First-principles data

Crystal & Symmetry & Case & lab value & Theory & Calculated G₀W₀ quasiparticle gap to which the spectrum is aligned [eV] \\
\hline
Re$_{3}$Se$_{4}$Cl & P$\bar{1}$ & gap: G0W0, wavelength: 589, thickness: 500 & band gap = 1.58 eV (scanning tunnelling spectroscopy) & G0W0@r²SCAN & 1.92 \\
HfBa$_{2}$S$_{4}$ & I4/mmm & gap: G0W0, wavelength: 589, thickness: 500 & - & G0W0@r²SCAN & 2.07 \\
Nb$_{2}$Sr$_{3}$O$_{8}$ & R$\bar{3}$m & gap: G0W0, wavelength: 589, thickness: 500 & - & G0W0@r²SCAN & 6.47 \\
La$_{2}$NBr$_{2}$F & Ibam & gap: G0W0, wavelength: 589, thickness: 500 & - & G0W0@r²SCAN & 4.70 \\